DFT results

SrMgPd2Zn (space group #119) by PBEsol => volume 20.3 Å³ per atom
HfZrMoCu (space group #216) by PET-OMat-S (machine-learned potential) => bulk modulus 138 GPa
NiCu2Al3 (space group #65), constrained to the PtCu2Al3 lattice by PBEsol => density of states within about 0.2 eV of the Fermi level 0.268 states/eV per atom, resistivity times mean free path, ρλ (mean over directions) 11.06 10⁻¹⁶ Ω m²
NbTaS3Te (space group #156) by r²SCAN+D3(BJ) => lowest optical phonon at the zone centre (negative if imaginary) 22.06 cm⁻¹
AgHg2GaSe2S2 (space group #42) by r2SCAN => electron effective mass 0.05 electron masses
Zr2AgGa (space group #123) by r2SCAN => density 7.822 g/cm³, mean distance to the nearest neighbour 2.944 Å, lattice constant a 3.072 Å, lattice constant c 8.097 Å, mean distance from the Ga site to its 12 nearest neighbours 2.970 Å
CaVZnF6 (space group #149), (0001) in-plane biaxial strain of +1.2% by PBEsol => lowest optical phonon at the zone centre (negative if imaginary) 108.8 cm⁻¹
Hf2GaC (space group R-3m), -1.5% uniaxial strain along [11-20] by r2SCAN => theoretical band gap 0.00 eV
Mg2AuGaSe4 (space group #121), under an applied pressure of 6 GPa by PET-OMat-S+D3(BJ) (machine-learned potential) (remark: without LO-TO splitting) => highest zone-center phonon 344 cm⁻¹
Cu2In2S3Te (space group #5), +2.4% [100]/[010] shear strain by HSE06 => theoretical smallest direct gap 1.144 eV, energy relative to the unstrained cell 1.515 meV/atom, shear stress 0.859 GPa
Cs2HfCl4Br2 (space group #12), (100) in-plane biaxial strain of +3% by optB88-vdW => volume 33.4 Å³ per atom
Heusler NbRu2Al, -1.6% axial strain in the [001] direction by HSE06 => volume 14.2 Å³ per atom; vs experiment: unstrained NbRu2Al (Fm-3m): volume 14.43 Å³/atom (diffraction)
gray antimony (Sb), (11-20) in-plane biaxial strain of +0.5% by r²SCAN+D3(BJ)-ATM => theoretical band gap 0.00 eV; vs experiment: unstrained Sb (amorphous): band gap 0.1 eV
IrNiSn4 (space group #123) by HSE06 => volume 20.5 Å³ per atom
Cs3RbPd2H8 (space group P-4) by SOGGA => theoretical band gap 3.00 eV
Zr2Nb2CN3 (space group #99) by PET-OMAD-S (machine-learned potential) => lowest optical phonon at the zone centre (negative if imaginary) 113.8 cm⁻¹